Task: estimate the DFT-r2SCAN result for Cs6Tl2Pb7 (P1).
Answer: mean atomic volume 51.8 Å^3/atom

Q: What does DFT-HSE06 give for potassium hexafluoroarsenate(V) (KAsF₆) (P3̄1c, no. 163)?
A: The mean atomic volume is 18.4 Å^3/atom.
When KAsF6 (R-3) is measured, the volume is 14.17 Å³/atom (291 K, diffraction).

Q: What does r2SCAN+rVV10 give for Co₃Mn₂O₆(OH)₄ (Cm, no. 8)?
A: The mean atomic volume is 7.6 Å^3/atom.

Task: estimate the DFT-PBE result for Gd₄TiO₄Se₄ (C2/m, no. 12).
Answer: mean atomic volume 20.0 Å^3/atom
Experimentally, it has a volume of 19.56 Å³/atom (diffraction).

Q: What does DFT-r2SCAN give for BaSmCuS3 (Cmcm)?
A: The mean atomic volume is 23.9 Å^3/atom.

Q: What does DFT-HSE06 give for Li2TiF6 (P42/mnm)?
A: The mean atomic volume is 10.8 Å^3/atom.
In experiments on it, the volume is 10.64 Å³/atom (diffraction).

Task: estimate the DFT-r2SCAN result for RbAu2TaSe4 (P2).
Answer: mean atomic volume 31.9 Å^3/atom

Q: What does HSE06+D3 give for TiSnSe₂S (Pnma, no. 62)?
A: The mean atomic volume is 22.2 Å^3/atom.